DFT results

Task: estimate the HSE06 result for Pt2Mo-type MoNi₂ (-4.5% biaxial strain in the (001) plane).
Answer: density of states within about 0.2 eV of the Fermi energy 0.386 states/eV per atom, average vF 6.174 10⁵ m/s, strain energy per atom 78.50 meV per atom and average in-plane normal stress (+ tensile, − compressive) -23.74 GPa

Q: What does SOGGA give for ordered Sr₀.₅Ca₀.₅S₂ (P2/c)?
A: The heat of formation is -1.36 eV/atom.

Q: What does r2SCAN give for Sc4Al3InO12 (P-1) (remark: doubtful: the cell and its end members may not have kept one structure)?
A: The enthalpy of mixing ΔH_mix from the Pnma end members ScAlO₃ and ScInO₃ is 30.17 meV per atom.

Q: What does PBEsol give for Li₂Zn₂AsP (Cm)?
A: The polycrystalline transverse sound velocity is 3.077 km s⁻¹ and the elastic Debye temperature θD is 407.8 K.

Task: estimate the PBEsol result for Ba₂GaSbO₆ (Fm-3m) (remark: without LO-TO splitting).
Answer: highest optical phonon frequency at Γ 710 cm-1

Q: What does r2SCAN+SOC give for CdZnGe₂Bi₄ (I-4)?
A: The heat of formation is 0.15 eV/atom.

Q: What does r2SCAN give for zirconium titanium silver silicide (ZrTiAg₂Si₄) (P4mm)?
A: The computed E_gap is 0.00 eV.

Task: estimate the PBE0+SOC result for Ag₃NO₃Se (R3c).
Answer: computed E_gap 2.73 eV

Task: estimate the PBEsol result for titanium platinum silicide (TiPtSi) (P6₃mc).
Answer: heat of formation -0.99 eV/atom

Task: estimate the PBEsol result for indium yttrium oxide (InYO₂) (R-3m) (remark: without LO-TO splitting).
Answer: highest optical phonon frequency at Γ 566 cm-1

Task: estimate the PBEsol result for lanthanum indium iron oxide (La₂InFeO₆) (R-3) (on the lattice of La2GaFeO6).
Answer: computed E_gap 0.00 eV

As measured, Sr2PbO4 (Pbam) has a volume of 15.47 Å³/atom (diffraction).
Q: What does PBEsol give for strontium lead oxide (Sr₂PbO₄) (Pbam)?
A: The cell volume per atom is 15.5 A^3/atom.